spinel CdAl2S4 [Fd-3m]
functional: r2SCAN, Reuss's bound at 300 K
Reuss bulk modulus K<sub>R</sub> at 300 K (r2SCAN): 85.4 GPa
measured: CdAl2S4 (I-4): bulk modulus = 41.2 GPa (powder, 300 K, synchrotron X-ray diffraction in a diamond anvil cell)